[r2SCAN] Al3 Ti1 Zr2 in No. 166: maximum atomic magnetic moment μ_max = 0.36 Bohr magnetons, magnetization = 0.00 T, unsigned degree of spin polarisation at EF = 0.00 %, energy gain of the FM state over the most stable alternative spin configuration = -10 meV per magnetic atom
[r2SCANh] Bi1 Na1 Ni1 O6 W1 in No. 7: calculated energy band gap = 3.6 eV
[r2SCAN] double perovskite barium indium tantalate: density = 7.73 g/cm^3, energy relative to competing phases = -71 meV/atom, cohesive energy per atom = 6.13 eV atom⁻¹
[r2SCAN+rVV10] Hf16Ta4TlC16Sb8 in R3m: volume = 17 Å3/atom
[r2SCAN] beta-CdP2 in P43212, (001) surface: ionization potential (IP) = 4.8 eV
[r2SCAN] ZrTa5C5 in C2/m, (20-1) surface: surface energy = 2.0 J/m^2
[r2SCAN+rVV10] Br2 Ge2 Te1 (01-15) surface in No. 166: surface energy = 0.2 J/m^2
[RPBE] Ni2Ga2Ge in P63/mmc, (10-12) surface: adsorption energy of CH3 calculated with the RPBE functional = 0.57 eV
[HSE06] Ga15TcON15 in Cm: calculated energy band gap = 1.1 eV
[r2SCAN] KCoO in I4/mmm: density = 3.21 g/cm^3, energy relative to competing phases = 121 meV/atom, cohesive energy per atom = 3.83 eV atom⁻¹
[r2SCAN+rVV10] Cs1 Ga1 Te2 in No. 140: volume = 36 Å3/atom [experimental value: Cs1 Ga1 Te2 (C2/c): volume = 38.40 Å³/atom (diffraction)]
[r2SCAN] Ba1 Cs2 O4 Si1 (112) surface in No. 64: ionization potential (IP) = 3.0 eV
[r2SCAN+rVV10] As23 Br1 Se23 Tc1 Te24 in No. 1: ΔHf = 0.0 eV atom⁻¹
[HSE06] GdMgAlSiN4 in I-4: volume = 12 Å3/atom
[r2SCAN+U] Mn1 Ni16 O32 Si7 in No. 111: volume = 9 Å3/atom
[r2SCAN] Sr3Be2ZnSi3 in Cmcm, (334) surface: vacuum work function = 3.3 eV
[r2SCAN+rVV10] As2 Ge1 O7 in No. 2: volume = 13 Å3/atom
[HSE06] Na12V4O15(O2) in P1: calculated energy band gap = 4.8 eV
[r2SCAN] As3 Sc4 Te1 in No. 65: calculated energy band gap = 0.0 eV
[r2SCAN+U] aluminium orthovanadate (AlVO4) in No. 63: bulk modulus B = 122 GPa
[r2SCAN] In2 Mg2 O5 in No. 55: density = 6.01 g/cm^3, energy relative to competing phases = 89 meV/atom, cohesive energy per atom = 4.75 eV atom⁻¹
[r2SCAN] Al2 Cd1 Li2 Mg1 P4 in No. 82: density = 2.84 g/cm^3, energy relative to competing phases = 52 meV/atom, cohesive energy per atom = 3.35 eV atom⁻¹
[r2SCAN+rVV10] Cs1 Cu1 S7 Te1 in No. 2: ΔHf = -0.3 eV atom⁻¹
[r2SCAN] Os2VAl in Fm-3m, (111) surface: surface energy = 3.6 J/m^2
[the RPA on parting layers (on PBEsol's orbitals, with r2SCAN+rVV10's spacing and relaxation)] Al1 Ca2 Cl1 O3 in No. 129: exfoliation energy in the random phase approximation = 13.8 meV/Å²
[r2SCAN+rVV10] Be1 Mg1 Te2 (001) surface in No. 122: surface energy = 0.7 J/m^2
[HSE06+D3] dialuminum trisulfide (Al2S3) in No. 160: volume = 19 Å3/atom
[r2SCAN+rVV10] Ga8 Pb1 Se20 Zn6 in No. 82: ΔHf = -0.7 eV atom⁻¹
[r2SCAN] Sc2NiGa in Fm-3m: volume = 17 Å3/atom
[r2SCAN] ZrTiN2 in P63/mmc, (10-11) surface: surface energy = 2.1 J/m^2
[r2SCAN+rVV10] H2 O2 Pb4 S5 Sr2 in No. 166: calculated offset of the lowest direct gap above the band gap Eg in a free-standing single layer = 0.00 eV, IP of the freestanding monolayer = 1.78 eV, vacuum level difference across the freestanding monolayer = 0.00 eV, calculated band gap increase from bulk to freestanding monolayer = -0.14 eV, net magnetic moment per unit area of a freestanding monolayer = 0 μB per nm²
[HSE06] CuHg2PCl2 in I41/amd: net magnetization = 0.0 μ_B/atom